- RbScZnBr6 (space group P312, No. 149): MACE-MPA-0 (machine-learned potential) mean atomic volume 36.5 Å³/atom
- AgZnSbO4 (space group I-4, No. 82): MACE-MPA-0 (machine-learned potential) elastic stiffness constant C44 18.70 GPa, Poisson's ratio νH in the Hill approximation 0.339, longitudinal sound speed in the polycrystalline material 3.600 km s⁻¹, polycrystalline shear wave velocity 1.776 km s⁻¹, Debye temperature from elastic constants 230.5 K
- NaRhS2 (space group R-3m, No. 166): LDA mean atomic volume 16.8 Å³/atom
- Sr2Y (space group I4/mmm, No. 139): LDA (remark: doubtful: the average over energy may be far from the value at the Fermi level itself, and can even change the other way) DOS near EF (about ±0.2 eV) 1.917 states/eV per atom
- ordered SrAuAs0.75P0.25 (space group Imm2, No. 44), (001) in-plane biaxial strain of -1.5%: GGA-PBEsol mean atomic volume 24.3 Å³/atom
- Ba2LaNbO6 (space group R-3, No. 148), (0001) in-plane biaxial strain of +0.8%: r²SCAN mean atomic volume 16.3 Å³/atom; vs observed: unstrained Ba2LaNbO6 (C2/m): volume = 16.10 Å³/atom (diffraction)
- LuZnGa2 (space group P4/mmm, No. 123): GGA-PBEsol resistivity ρ at 300 K 11.6 uOhm cm
- ordered In0.2Al0.8P (space group Imm2, No. 44): r²SCAN lowest q = 0 optical phonon frequency ν_opt (minus sign if imaginary) 77.69 cm⁻¹, average lattice thermal conductivity at 300 K 30.32 W/m-K, directionally averaged lattice thermal conductivity at 300 K without isotope scattering 30.36 W/m-K
- CsBaGaCl6 (space group P312, No. 149): GGA-PBEsol mean atomic volume 35.9 Å³/atom
- CdHg3Zn2S6 (space group P3m1, No. 156): r²SCAN harmonic average of the effective mass of holes over crystal directions 0.269 m0
- NbIrSi2 (space group Pmc2_1, No. 26): GGA-PBEsol (remark: without LO-TO splitting) highest Γ-point phonon frequency 492 cm⁻¹
- InSnS3 (space group P-31m): SCAN calculated energy band gap 0.55 eV
- ordered Mg0.5Zn0.5SiAs2 (space group I-4, No. 82): PET-OMat-S (machine-learned potential) elastic stiffness constant C44 47.20 GPa, Poisson's ratio νH in the Hill approximation 0.263, longitudinal sound speed in the polycrystalline material 5.215 km s⁻¹, polycrystalline shear wave velocity 2.957 km s⁻¹, Debye temperature from elastic constants 343.2 K
- Al5P4As (space group I-4m2), at 2 GPa: PBEsol+D3 calculated smallest direct gap 1.481 eV
- ordered Mg0.75Cd0.25O (space group C2/m, No. 12): r²SCAN mean bond length between the Cd site and its 6 nearest neighbours 2.290 Å
- Sc6In2O (space group Fm-3m, No. 225): rev-vdW-DF2 ΔEf -1.01 eV atom⁻¹
- AlSbSe3 (space group C2/m, No. 12), in the unit cell of AlAsSe3: HSE06+D3(BJ) calculated energy band gap 1.18 eV
- MgBi2O6 (space group P-31m, No. 162): r2SCAN+D3(BJ)-ATM (remark: doubtful) harmonic average of the effective mass of holes over crystal directions 3.992 m0
- Na3HgF6 (space group R3), at 8 GPa: HSE (remark: doubtful: a missing or small moment may come from starting with too little spin, or none) calculated energy band gap 0.00 eV
- ordered AlP0.75As0.25 (space group R3m, No. 160): GGA-PBEsol lowest q = 0 optical phonon frequency ν_opt (minus sign if imaginary) 67.00 cm⁻¹, average high-frequency dielectric constant 8.605, average lattice thermal conductivity at 300 K 43.37 W/m-K, lattice thermal conductivity κ⊥ (normal to c) at 300 K 51.25 W/m-K, directionally averaged lattice thermal conductivity at 300 K without isotope scattering 43.37 W/m-K, static refractive index n(0) averaged over directions 2.933
- Ga3AlNAs3 (space group Pmm2, No. 25): evGW@r2SCAN calculated energy band gap 0.92 eV
- L10 FePt, at a pressure of 12 GPa: r²SCAN cell parameter a 2.686 Å, unit cell dimension c 3.672 Å, density 15.72 g/cm3, ⟨dNN⟩ 2.642 Å, shortest Fe–neighbor distance in the first coordination shell 2.642 Å, first-shell Fe bond distance (max.) 2.686 Å; vs observed: FePt (tetragonal, P4/mmm) at ambient pressure: a = 2.72, c = 3.72 Å (primitive tetragonal cell, X-ray powder diffraction); FePt (tetraferroplatinum, tetragonal, P4/mmm) at ambient pressure: density = 15.16 g/cm³
- TiMo5Sb2 (space group P-4m2, No. 115): GGA-PBEsol compression modulus 224 GPa
- EuFeCoP2 (space group I-4m2, No. 119): rMS-RPBEl net spin moment 1.39 μB/atom
- TaWV2S8 (space group Pmm2, No. 25): TM DOS near EF (about ±0.4 eV) 0.432 states/eV per atom, DOS spin polarization near EF -7.85 %, maximum spin magnetic moment on a single atom 1.072 Bohr magnetons
- Ga2CO (space group P-4m2, No. 115): HSE calculated energy band gap 1.77 eV
- RbLi2BiBr3Cl3 (space group P1, No. 1): r2SCAN+D4 (remark: doubtful) harmonic average of the effective mass of holes over crystal directions 2.952 m0
- Sr3OS2 (space group P-3m1, No. 164): r²SCAN electron effective mass 0.45 m0
- TaW2Ti (space group Pm, No. 6): HSE DOS near EF (about ±0.2 eV) 0.731 states/eV per atom, mean Fermi speed 4.877 10⁵ m/s
- ordered AlP0.5Sb0.5 (space group R3m, No. 160), (10-10) in-plane biaxial strain of -3%: r²SCAN unit cell dimension c 19.67 Å, density 3.611 g/cm3, ⟨dNN⟩ 2.413 Å, shortest P–neighbor distance in the first coordination shell 2.331 Å, first-shell P bond distance (max.) 2.474 Å, ε⊥ (normal to the (10-10) plane) 2.038 %
- Ba2ErBiO6 (space group Fm-3m, No. 225): GGA-PBEsol net spin moment 0.30 μB/atom
- Co2NiSn4 (space group R-3m, No. 166), in the unit cell of Co2AgSn4: HSE DOS near EF (about ±0.2 eV) 0.469 states/eV per atom